Simulation summary

Formula  Space group  System  Method  Volume [Å3/atom]  experiment
Nb7Pt  I4/mmm, no. 139  -  PBEsol  17.1  -
D019 Ni3Sn  -  biaxial ε∥ = +1.6%, (10-10) plane  HSE06  12.7  unstrained Ni3Sn (P63/mmc): volume = 12.89 Å³/atom (diffraction)
diphosphorus trioxide (P2O3)  R3m, no. 160  -  SevenNet-l3i5+D3(BJ) (machine-learned potential)  16.5  P2O3 (P21/m): volume = 16.60 Å³/atom (diffraction)
Li6PO5Br  F-43m  -  HSE06  10.9  -
LaPdGaZn  R3m, no. 160  -  PET-OMAD-S (machine-learned potential)  20.5  -
α-Sn  Fd-3m  +2.4% biaxial strain in the (001) plane  PBEsol  35.6  unstrained Sn (Fd-3m): volume = 34.19 Å³/atom (diffraction)
KLi2As  R-3m, no. 166  -  PBEsol  23.2  -
VMnGa  I4mm, no. 107  under uniaxial strain of +0.75% in the [001] direction  LAK  13.1  -